Simulation summary

Formula  Symmetry  System  Theory  Remark  Result  experiment
trigonal Ge2VSbTe5  P3m1, no. 156  -  rev-vdW-DF2  -  net spin moment 0.23 Bohr magnetons per atom  -
SnGe  F-43m  -  r2SCAN+rVV10  without LO-TO splitting  top zone-centre optical mode 240 cm^-1  -
GaAs  -  +3% uniaxial strain along [110], other dimensions held  RPBE  -  lowest q = 0 optical phonon frequency ν_opt (minus sign if imaginary) 230.4 cm^-1  -
ZrW  Cmmm  -  RPBE  -  mean atomic volume 18.9 Å^3/atom  -
K3Re2OBr10  I4/mmm  -2% uniaxial strain along [001]  GGA-PBE  doubtful: the average over energy may be far from the value at the Fermi level itself, and can even change the other way  average DOS within approximately ±0.4 eV of the Fermi level 0.332 states/eV per atom; spin polarization around the Fermi energy -39.39 %  -
tetragonal Mn2NdSi2  I4/mmm, no. 139  -  GGA-PBEsol  -  mean atomic volume 15.7 Å^3/atom  volume = 16.80 Å³/atom (diffraction)
rhombohedral GaAl2InO6  R3, no. 146  -  HSE  -  computed band gap Eg 4.53 eV  -
trigonal PTaC2  P3m1, no. 156  -  GGA-PBE  -  ΔEf 0.42 eV per atom  -
cubic As  Pm-3m, no. 221  -  DFT-LDA  -  average DOS within approximately ±0.2 eV of the Fermi level 0.416 states/eV per atom; Fermi velocity averaged over the Fermi surface 16.22 10⁵ m/s; Hill shear modulus 41.31 GPa; E_VRH 107.3 GPa; C11 203.7 GPa; C12 31.19 GPa  As (R-3m): Young's modulus = 75.8 GPa
GaIn3Te4  -  2D sheet, +4.5% biaxial strain in its plane  BLYP  -  EA 4.33 eV  -
orthorhombic Nb2TaPbO6  Amm2, no. 38  -  DFT-LDA  -  ΔEf -2.34 eV per atom  -
monoclinic Zn2SSe  Cm, no. 8  +1.8% shear strain between [001] and [010]  Stillinger-Weber (force field)  -  total energy per atom referenced to zero strain 0.848 meV per atom; σ_shear 0.699 GPa  -
trigonal AlSc2N3  P-3m1, no. 164  +1% uniaxial strain along [11-20]  rVV10  -  mean atomic volume 10.7 Å^3/atom  -
Li2BiNbO6  R3  -  GGA-PBEsol  -  mh* (harmonic average over directions) 2.066 m₀  -
monoclinic NiCo3GeSi3  Pm, no. 6  -  PET-OMat-S (machine-learned potential)  -  Hill shear modulus 83.02 GPa; E_VRH 214.6 GPa  -
wurtzite AlSb  P63mc, no. 186  -  HSE  -  computed band gap Eg 1.48 eV  AlSb (F-43m): band gap = 1.58 eV (indirect)
GeSnS2Se2  -  2D sheet  DFT-LDA  doubtful  electron effective mass m* 0.31 m₀  -
tetragonal Pd2BaP2  I4/mmm, no. 139  started as I4/mmm  GGA-PBEsol  -  mean atomic volume 18.3 Å^3/atom  -
tetragonal ZnPdMg2  P4/mmm, no. 123  +0.5% uniaxial strain along [001]  revPBE  -  mean atomic volume 17.5 Å^3/atom  -
rhombohedral Ga2InScO6  R3, no. 146  R3 order with 75% unlike pairs  revPBE  doubtful: it includes the strain energy of another functional's geometry  energy relative to the R3 ordering with 25% unlike pairs 13.53 meV per atom  -
tetragonal SnCdCu2O4  P4mm, no. 99  -  vdW-DF-C09  -  mean atomic volume 13.1 Å^3/atom  -
Th3Cd5  Cmcm  -  GGA-PBEsol  -  ΔEf -0.09 eV per atom  -
rhombohedral Zn4S3Se  R3m, no. 160  -  GGA-PBE  -  mean atomic volume 21.0 Å^3/atom  -
cubic ScN  Fm-3m, no. 225  on the lattice of InN  DFT-LDA  -  Hill shear modulus 118.7 GPa; E_VRH 272.9 GPa; C11 232.0 GPa; C12 78.47 GPa; C44 159.0 GPa; Hill-averaged Poisson ratio 0.149  -
cubic Rh2LiAs  Fm-3m, no. 225  at 3 GPa  GGA-PBEsol  -  average DOS within approximately ±0.2 eV of the Fermi level 0.533 states/eV per atom; Fermi velocity averaged over the Fermi surface 2.969 10⁵ m/s  -
SnSi5Ge6  Pmm2  +1.5% uniaxial strain along [010]  PBE0@PBE  doubtful: the step to a band edge, which was taken from another method's bands, may not hold here  computed band gap Eg 1.28 eV  -
SeO2  P43212  -  GGA-PBEsol  doubtful  average nearest-neighbor distance 1.701 Å  -
VHfSiGeTe8  -  2D sheet  GGA-PBE  -  ΔEf -0.29 eV per atom  -
4H-Si  -  -  DFT-LDA  -  mean atomic volume 19.9 Å^3/atom  Si (Fd-3m): volume = 20.02 Å³/atom (298 K, diffraction)
trigonal GaInN2  P3m1, no. 156  at 6 GPa  HSE  -  computed lowest direct band-gap energy E_dir 1.431 eV  In0.5Ga0.5N (alloy, wurtzite, P63mc): band gap = 1.75 eV (film, 295 K, optical absorption)
tetragonal MnMg14LiO16  P4/mmm, no. 123  -  GGA-PBEsol  -  density ρ 3.678 g/cm3; average nearest-neighbor distance 2.047 Å; a 8.399 Å; unit cell dimension c 4.212 Å; mean Mn-site bond distance (CN = 6) 2.036 Å  -
Mo2SeS3  P3m1  +0.8% biaxial strain in the (0001) plane  DFT-LDA  -  mh* (harmonic average over directions) 0.772 m₀  -